Calculated properties

compound & symmetry & system & theory & remark & result & experiment \\
\hline
MgAu2Al & Cm & - & DFT (PBEsol) & - & incompressibility 108 GPa & - \\
wurtzite-stannite CdCu$_2$SiSe$_4$ & - & [010] axis strained uniaxially by +1% & HSE06 hybrid DFT & without LO-TO splitting & maximum zone-center phonon frequency (no LO-TO splitting) 427 cm⁻¹ & - \\
tetragonal TlIn$_2$Hf & I$\bar{4}$m2, no. 119 & - & HSE06 hybrid DFT & - & mean atomic volume 22.7 Å³ per atom & - \\
hexagonal Cu$_3$Ni$_2$Pt & P$\bar{6}$m2, no. 187 & - & DFT-LDA & - & lowest zone-center optical phonon frequency (negative if imaginary) 56.98 cm⁻¹ & - \\
monoclinic Na$_2$TeSOF$_4$ & Cm, no. 8 & - & OFR2 & - & CBM effective mass 0.88 m_0 & - \\
HfV3P2 & I4mm & - & r2SCAN meta-GGA & - & lowest zone-center optical phonon frequency (negative if imaginary) 122.3 cm⁻¹ & - \\
monoclinic Ge$_2$BiSbSe$_5$ & Cm, no. 8 & - & r2SCAN meta-GGA & - & unit-cell parameter a 12.87 angstrom; b 5.759 angstrom; cell parameter along the c axis 9.090 angstrom; crystal density 5.828 g/cm3; mean nearest-neighbor separation 2.610 angstrom; angle between the a and c axes of the conventional cell 132.6 degrees & - \\
Cd4S3Te & Cm & -0.5% uniaxial strain along [100] & HSE06 hybrid DFT & - & longest S–neighbour distance in the first coordination sphere 2.608 angstrom; mean transverse strain ε$_{trans}$ 0.172 % & - \\
hexagonal Ga$_2$Pt$_3$Sr & P6/mmm, no. 191 & - & DFT (PBEsol) & - & E$_f$ -0.87 eV per atom & - \\
orthorhombic BaLi$_2$GeSe$_2$S$_2$ & Fmm2, no. 42 & lattice parameters set to Li$_2$PbGeSe$_2$S$_2$ values & GW (G0W0@PBEsol) & - & theoretical band gap E$_g$ 3.01 eV & - \\
cuprite (cuprous oxide) & - & - & r2SCAN meta-GGA & - & lowest zone-center optical phonon frequency (negative if imaginary) 72.09 cm⁻¹ & - \\
YPd2Si2 & I4/mmm & - & PET-OMAD-S (machine-learned potential) & - & elastic modulus C$_{44}$ 71.63 GPa; ν (Hill average) 0.326; longitudinal acoustic velocity (polycrystalline average) 5.340 km/s; S-wave velocity of the polycrystalline material 2.711 km/s; Debye temperature from elastic constants 354.4 K & - \\
trigonal GaSb$_3$N$_3$As & P3m1, no. 156 & - & HSE12s & - & lowest zone-center optical phonon frequency (negative if imaginary) 14.69 cm⁻¹ & - \\
c-hafnium(IV) nitride & - & - & r2SCAN meta-GGA & - & mean atomic volume 10.8 Å³ per atom & volume = 10.75 Å³/atom (diffraction) \\
hexagonal InPt$_3$Sb & P$\bar{6}$m2, no. 187 & lattice parameters set to Ni$_3$InSb values & HSE06 hybrid DFT & - & theoretical band gap E$_g$ 0.00 eV & - \\
orthorhombic Sn$_3$CdO$_4$ & Amm2, no. 38 & +2% (001) biaxial strain, out-of-plane dimension fixed & PBEsol+D3(BJ) & - & DOS near E$_F$ (about ±0.2 eV) 0.054 states/eV per atom & - \\
tetragonal ZnRhHfSc & P4mm, no. 99 & - & PET-OMAD-S (machine-learned potential) & - & mean atomic volume 17.3 Å³ per atom & - \\
CsLiSnF6 & P312 & on the lattice of CsLiTiF6 & DFT (PBEsol) & - & theoretical direct band gap 5.610 eV & - \\
orthorhombic CdBeSSe & Pmm2, no. 25 & - & RS-DDH & - & theoretical band gap E$_g$ 2.61 eV & - \\
Mg2SO & Cmmm & +3.6% shear strain between [010] and [100] & PBE0 & - & theoretical band gap E$_g$ 3.99 eV & - \\
trigonal Sn$_3$S$_5$Se & P31m, no. 157 & biaxially strained by +1.5% in the (0001) plane & r²SCAN+D3(BJ) & - & unit-cell parameter a 6.480 angstrom; cell parameter along the c axis 5.942 angstrom; crystal density 4.576 g/cm3; mean nearest-neighbor separation 2.592 angstrom; shortest Sn–neighbor distance in the first coordination shell 2.577 angstrom; longest Sn–neighbour distance in the first coordination sphere 2.697 angstrom & - \\
orthorhombic IrNiRu$_2$Sr$_2$As$_4$ & C222, no. 21 & - & DFT (PBEsol) & - & DOS near E$_F$ (about ±0.2 eV) 0.577 states/eV per atom & - \\
tetragonal In$_2$AuSrGe & I4mm, no. 107 & [110] axis strained uniaxially by +1% & r²SCAN+SOC & - & theoretical band gap E$_g$ 0.00 eV & - \\
2H-niobium disulfide & - & shear strain of +2.25% between the [1$\bar{1}$00] and [0001] directions & GFN1-xTB (tight binding) & doubtful: it relaxed to a cell whose proportions differ from the given one's by over 8%; without LO-TO splitting & maximum zone-center phonon frequency (no LO-TO splitting) 353 cm⁻¹ & unstrained NbS2 (3-layer polytype, R3m): highest zone-centre phonon = 450 cm⁻¹ (Raman spectroscopy) \\
monoclinic Os$_2$Se$_5$ & C2/m, no. 12 & - & HSE06 hybrid DFT & - & lowest zone-center optical phonon frequency (negative if imaginary) 15.34 cm⁻¹ & - \\
tetragonal BeCsP & P4/nmm, no. 129 & - & DFT (PBEsol) & without LO-TO splitting & maximum zone-center phonon frequency (no LO-TO splitting) 549 cm⁻¹ & - \\
tetragonal ordered Cd$_{0.5}$Mg$_{0.5}$S$_{0.5}$Se$_{0.5}$ & P$\bar{4}$m2, no. 115 & - & DFT (PBEsol) & - & mean atomic volume 25.3 Å³ per atom & - \\
tetragonal BiLaO$_4$ & I4$_1$/a, no. 88 & lattice parameters set to LaSbO$_4$ values & r2SCAN meta-GGA & - & static ε$_r$ 70.0 & - \\
rhombohedral ordered Zr$_{0.5}$Ti$_{0.5}$N & R$\bar{3}$m, no. 166 & - & r²SCAN+D3(BJ)-ATM & - & theoretical band gap E$_g$ 0.00 eV & - \\
Fe5In & P-3m1 & - & r2SCAN meta-GGA & - & mean atomic volume 13.2 Å³ per atom & - \\
orthorhombic Al$_2$In$_2$N$_3$P & Pmm2, no. 25 & - & HSE06 hybrid DFT & - & mean atomic volume 14.8 Å³ per atom & - \\
Ga2AlP3 & I-4m2 & at 6 GPa & PBEsol+D3(BJ) & - & theoretical direct band gap 1.597 eV & - \\